Task: estimate the r²SCAN+rVV10 result for CrGaTe₃ (R3m) (remark: the magnetic order is undecided).
Answer: site magnetic moment (max.) 3.18 Bohr magnetons, μ_0M 0.00 T and energetic preference for ferromagnetism over the lowest-lying alternative ordering 0.0 meV per magnetic atom

Q: What does r²SCAN give for CoAgCs₃O₄ (Immm)?
A: The site magnetic moment (max.) is 2.90 Bohr magnetons, the μ_0M is 0.00 T and the energetic preference for ferromagnetism over the lowest-lying alternative ordering is -29 meV per magnetic atom.

Task: estimate the r²SCAN result for VZrSe₄ (P2/m) (remark: the magnetic order is undecided).
Answer: site magnetic moment (max.) 1.38 Bohr magnetons, μ_0M 0.09 T, modulus of the electron spin polarization P(E_F) 57 % and energetic preference for ferromagnetism over the lowest-lying alternative ordering 2 meV per magnetic atom

Q: What does r²SCAN give for Ni₅Gd (P6/mmm)?
A: The site magnetic moment (max.) is 7.09 Bohr magnetons, the μ_0M is 0.76 T, the modulus of the electron spin polarization P(E_F) is 56 % and the energetic preference for ferromagnetism over the lowest-lying alternative ordering is -18.3 meV per magnetic atom.
Measurements on it find a saturation moment per atom of 1.02 μB (CaCu5 type, 1.4 K).

Task: estimate the r²SCAN+U result for ReMnSr₂O₆ (Fm3̄m).
Answer: site magnetic moment (max.) 4.10 Bohr magnetons, μ_0M 0.36 T, modulus of the electron spin polarization P(E_F) 100 % and energetic preference for ferromagnetism over the lowest-lying alternative ordering 101 meV per magnetic atom
In the lab, ReMnSr2O6 (double perovskite, P21/c) shows a saturation moment per atom of 0.28 μB (4.2 K, at 5 T).

Q: What does r²SCAN give for Sc₃YGe (I4/mmm)?
A: The site magnetic moment (max.) is 0.05 Bohr magnetons, the μ_0M is 0.03 T, the modulus of the electron spin polarization P(E_F) is 25 % and the energetic preference for ferromagnetism over the lowest-lying alternative ordering is 0.0 meV per magnetic atom.

Q: What does GGA-PBEsol give for Na2FeRhO6 (R3) (remark: the magnetic order is undecided)?
A: The site magnetic moment (max.) is 1.76 Bohr magnetons, the μ_0M is 0.10 T and the energetic preference for ferromagnetism over the lowest-lying alternative ordering is 0.0 meV per magnetic atom.

Q: What does r²SCAN give for CsCo4S4 (Cmmm)?
A: The site magnetic moment (max.) is 1.97 Bohr magnetons, the μ_0M is 0.28 T, the modulus of the electron spin polarization P(E_F) is 100 % and the energetic preference for ferromagnetism over the lowest-lying alternative ordering is -58 meV per magnetic atom.

Task: estimate the r²SCAN+U result for Tc₂NiMgO₆ (R3).
Answer: site magnetic moment (max.) 1.67 Bohr magnetons, μ_0M 0.22 T and energetic preference for ferromagnetism over the lowest-lying alternative ordering -166 meV per magnetic atom

Q: What does r²SCAN+U give for CoSr₂O₄ (Cmmm) (remark: the magnetic order is undecided)?
A: The site magnetic moment (max.) is 2.78 Bohr magnetons, the μ_0M is 0.38 T and the energetic preference for ferromagnetism over the lowest-lying alternative ordering is 1 meV per magnetic atom.

Q: What does r²SCAN+rVV10 give for WFeN₂ (P6₃/mmc)?
A: The site magnetic moment (max.) is 3.41 Bohr magnetons, the μ_0M is 1.20 T, the modulus of the electron spin polarization P(E_F) is 100 % and the energetic preference for ferromagnetism over the lowest-lying alternative ordering is 18 meV per magnetic atom.

Task: estimate the r²SCAN+U result for Cr₂FeLiO₈ (P4̄).
Answer: site magnetic moment (max.) 3.76 Bohr magnetons, μ_0M 0.00 T and energetic preference for ferromagnetism over the lowest-lying alternative ordering -11 meV per magnetic atom

Task: estimate the r²SCAN result for Cr₂BaP₂ (I4/mmm).
Answer: site magnetic moment (max.) 2.79 Bohr magnetons, μ_0M 0.00 T, modulus of the electron spin polarization P(E_F) 0.0 % and energetic preference for ferromagnetism over the lowest-lying alternative ordering -129 meV per magnetic atom

Q: What does r²SCAN+rVV10 give for europium arsenate (I4₁/amd) (remark: the magnetic order is undecided)?
A: The site magnetic moment (max.) is 5.92 Bohr magnetons, the μ_0M is 0.86 T and the energetic preference for ferromagnetism over the lowest-lying alternative ordering is 1 meV per magnetic atom.

Q: What does r²SCAN give for Co₄MgLa (F4̄3m)?
A: The site magnetic moment (max.) is 1.65 Bohr magnetons, the μ_0M is 0.68 T, the modulus of the electron spin polarization P(E_F) is 77 % and the energetic preference for ferromagnetism over the lowest-lying alternative ordering is 24 meV per magnetic atom.

Task: estimate the r²SCAN+U result for PdMnF₄ (I4̄m2).
Answer: site magnetic moment (max.) 4.29 Bohr magnetons, μ_0M 0.00 T and energetic preference for ferromagnetism over the lowest-lying alternative ordering -73 meV per magnetic atom

Q: What does r²SCAN+U+rVV10 give for V₂Br₅Cl (Fdd2)?
A: The site magnetic moment (max.) is 1.82 Bohr magnetons, the μ_0M is 0.00 T and the energetic preference for ferromagnetism over the lowest-lying alternative ordering is -2 meV per magnetic atom.

Q: What does r²SCAN give for Na3Fe2S4 (P-1)?
A: The site magnetic moment (max.) is 3.38 Bohr magnetons, the μ_0M is 0.00 T and the energetic preference for ferromagnetism over the lowest-lying alternative ordering is -219.3 meV per magnetic atom.

Task: estimate the r²SCAN+rVV10 result for Mn₅Sb₃O₁₆ (P1̄).
Answer: site magnetic moment (max.) 3.26 Bohr magnetons, μ_0M 0.83 T, modulus of the electron spin polarization P(E_F) 100 % and energetic preference for ferromagnetism over the lowest-lying alternative ordering 14 meV per magnetic atom

Q: What does r²SCAN give for NbNiSr₂O₆ (P4/m) (remark: the magnetic order is undecided)?
A: The site magnetic moment (max.) is 1.04 Bohr magnetons, the μ_0M is 0.00 T, the modulus of the electron spin polarization P(E_F) is 0.0 % and the energetic preference for ferromagnetism over the lowest-lying alternative ordering is -2 meV per magnetic atom.

Q: What does r²SCAN+U give for VAlLi₂O₄ (Imma)?
A: The site magnetic moment (max.) is 1.52 Bohr magnetons, the μ_0M is 0.00 T and the energetic preference for ferromagnetism over the lowest-lying alternative ordering is -3 meV per magnetic atom.

Q: What does r²SCAN+rVV10 give for TcCl4 (Fdd2)?
A: The site magnetic moment (max.) is 1.76 Bohr magnetons, the μ_0M is 0.00 T and the energetic preference for ferromagnetism over the lowest-lying alternative ordering is -43 meV per magnetic atom.

Task: estimate the r²SCAN+U result for Rb₃NiO₆ (P1̄).
Answer: site magnetic moment (max.) 0.77 Bohr magnetons, μ_0M 0.06 T and energetic preference for ferromagnetism over the lowest-lying alternative ordering -2 meV per magnetic atom

Q: What does r²SCAN give for MnNiSr₂O₆ (P3̄m1)?
A: The site magnetic moment (max.) is 2.44 Bohr magnetons, the μ_0M is 0.00 T and the energetic preference for ferromagnetism over the lowest-lying alternative ordering is -3 meV per magnetic atom.

Task: estimate the r²SCAN result for SnZnNiBa₆ (Immm).
Answer: site magnetic moment (max.) 0.30 Bohr magnetons, μ_0M 0.02 T and modulus of the electron spin polarization P(E_F) 3 %

Q: What does r²SCAN+U+rVV10 give for VNbF₆ (R3̄)?
A: The site magnetic moment (max.) is 2.20 Bohr magnetons, the μ_0M is 0.43 T and the energetic preference for ferromagnetism over the lowest-lying alternative ordering is 3 meV per magnetic atom.

Task: estimate the r²SCAN+rVV10 result for Sn₆Mn₆Zr (P6/mmm).
Answer: site magnetic moment (max.) 3.57 Bohr magnetons, μ_0M 0.00 T, modulus of the electron spin polarization P(E_F) 0.0 % and energetic preference for ferromagnetism over the lowest-lying alternative ordering -28 meV per magnetic atom
When it is measured, the ordered moment is 2.11 μB (for Mn, at 2 K, by neutron diffraction).

Q: What does r²SCAN give for Li3BaCd (Cm)?
A: The site magnetic moment (max.) is 0.09 Bohr magnetons and the μ_0M is 0.02 T.

Task: estimate the r²SCAN result for VCdF₄ (P2₁/c) (remark: the magnetic order is undecided).
Answer: site magnetic moment (max.) 2.24 Bohr magnetons, μ_0M 0.47 T, modulus of the electron spin polarization P(E_F) 67 % and energetic preference for ferromagnetism over the lowest-lying alternative ordering 0.0 meV per magnetic atom

Q: What does r²SCAN give for InSc (P4/mmm)?
A: The site magnetic moment (max.) is 0.40 Bohr magnetons, the μ_0M is 0.00 T, the modulus of the electron spin polarization P(E_F) is 0.0 % and the energetic preference for ferromagnetism over the lowest-lying alternative ordering is -4 meV per magnetic atom.

Task: estimate the r²SCAN+U result for vanadium dioxide (P2₁/c).
Answer: site magnetic moment (max.) 0.80 Bohr magnetons and μ_0M 0.35 T

Q: What does r²SCAN give for Fe₂CoO₂F₄ (P4₂/mnm) (remark: the magnetic order is undecided)?
A: The site magnetic moment (max.) is 3.82 Bohr magnetons, the μ_0M is 0.00 T and the energetic preference for ferromagnetism over the lowest-lying alternative ordering is -138 meV per magnetic atom.